Calculated properties

According to r2SCAN+rVV10, HfZrAsTe2 in R3m has a volume of 26.0 Å³/atom.
Experiment gives Sr2MnWO6 (P21/c) a volume of 12.92 Å³/atom (diffraction). At the r2SCAN+U level, Sr2MnWO6 in I4/m shows a volume of 12.9 Å³/atom.